Computed values

VTiGe4 (space group #22); DFT (LDA); N(E) within ~0.2 eV of EF 0.461 states/eV per atom
TiZrBa2O6 (space group #123), at 4 GPa; rigid-ion Morse (force field); V/N 14 Å3/atom
VZrSe4 (space group P-6m2); vdW-DF2; net magnetic moment μ 0.2 μB/atom
Si2Ge2C (space group #8); PET-OMAD-S (machine-learned potential); B0 108 GPa
GeBiSbTe4 (space group #12), +2% (001) biaxial strain, out-of-plane dimension fixed; DFT-PBE (remark: doubtful: the average over energy may be far from the value at the Fermi level itself, and can even change the other way); N(E) within ~0.4 eV of EF 0.432 states/eV per atom
Al6Cu2Ru (space group #139), -1.5% equibiaxial strain in (001); DFT-PBEsol; N(E) within ~0.2 eV of EF 0.390 states/eV per atom; avg. in-plane stress (+ = tension) -2.397 GPa
VTaSe4 (space group P-6m2); PBE+D3(BJ); V/N 20 Å3/atom
LaB6 (space group #221); PET-OMat-S (machine-learned potential) (remark: without LO-TO splitting); highest phonon wavenumber at q = 0 (without LO–TO splitting) 1263 1/cm [observed: highest zone-centre phonon = 1258 cm⁻¹ (A1g, highest Raman-active mode, Raman scattering)]
CrAuS2 (space group #166); DFT-PBEsol; a 3.450 Å; length of lattice vector c 21.29 Å; density ρ 7.110 g/cm3; average nearest-neighbour interatomic distance 2.309 Å [observed: a = 3.502, c = 21.531 Å (powder X-ray diffraction)]
SnGeO2 (space group #36); GW (G₀W₀@PBE); computed VBM–CBM gap 2.0 eV
Nb2Co3Ag (space group R-3m), -1.5% uniaxial strain along [1-100]; DFT-PBE (remark: doubtful); net magnetic moment μ 0.8 μB/atom
Fe2SrP4O14 (space group #2), AFM, alternating (001) planes; DFT-PBEsol; net magnetic moment μ 0.0 μB/atom
Mg3Sn3S5Se (space group P3m1); HSE06@PBE; computed minimum vertical band gap 0.805 eV
rutile FeF2 (space group P42/mnm), +2% uniaxial strain along [100]; DFT-PBE; V/N 13 Å3/atom [observed: unstrained FeF2 (P42/mnm): volume = 12.17 Å³/atom (diffraction)]
SnCoO3 (space group #148); rev-vdW-DF2 (remark: not the ground state); net magnetic moment μ 0.0 μB/atom
FeVB (space group #189); revPBE; N(E) within ~0.2 eV of EF 0.745 states/eV per atom; spin polarization ratio near the Fermi energy 38.79 %
α-Ti, +1% equibiaxial strain in (0001); DFT-r2SCAN; minimum optical phonon frequency ω_min at the Γ point (imaginary modes negative) 150.4 1/cm
Ti2AuLaO6 (space group #123); HSE03; computed VBM–CBM gap 2.2 eV
Ni2RuSi6 (space group #164); MACE-MPA-0 (machine-learned potential); minimum optical phonon frequency ω_min at the Γ point (imaginary modes negative) 61.63 1/cm
Ag (space group #229); DFT-PBEsol; V/N 17 Å3/atom [observed: Ag (Fm-3m): volume = 17.05 Å³/atom (293 K, diffraction)]
Co3Ir3MoTa (space group #38), +1.5% equibiaxial strain in (010); MACE-MPA-0 (machine-learned potential); total energy per atom referenced to zero strain 9.559 meV/atom; avg. in-plane stress (+ = tension) 7.384 GPa
Ta3HfSi4 (space group #47); DFT-PBEsol; density ρ 10.98 g/cm3; average nearest-neighbour interatomic distance 2.598 Å; a 3.599 Å; b-axis lattice constant 4.647 Å; length of lattice vector c 7.538 Å; mean distance d_avg of the 12 nearest atoms from the Ta site 2.842 Å
NiVSi (space group #216); DFT-PBEsol (remark: without LO-TO splitting); highest phonon wavenumber at q = 0 (without LO–TO splitting) 337 1/cm
SnSiO4 (space group #65), +1.6% equibiaxial strain in (001); DFT-PBEsol; computed VBM–CBM gap 1.9 eV